First-principles data

| Crystal | Symmetry | experiment | Theory | Remark | Result |
|---|---|---|---|---|---|
| CuAgNi2Al2 | Amm2 | - | MACE-MPA-0 (machine-learned potential) | doubtful: it relaxed to a cell whose proportions differ from the given one's by over 8%; without LO-TO splitting | maximum zone-center phonon frequency (no LO-TO splitting) 305 cm⁻¹ |
| Hf2CoSi2 (hafnium cobalt silicide) | C2/m | - | DFT (r2SCAN) | - | near-Fermi-level density of states (DOS, window half-width ≈ 0.2 eV) 0.599 states/eV per atom |
| HgMoO4 (mercury molybdenum oxide) | P2/c | - | DD-r2SCANH | - | calculated minimum direct energy gap 3.329 eV; median optical transition energy 6.552 eV |
| S | P2_1/c | S (Fddd): volume 25.52 Å³/atom (diffraction) | HSE06+D3 | - | atomic volume 28.1 Å³ per atom |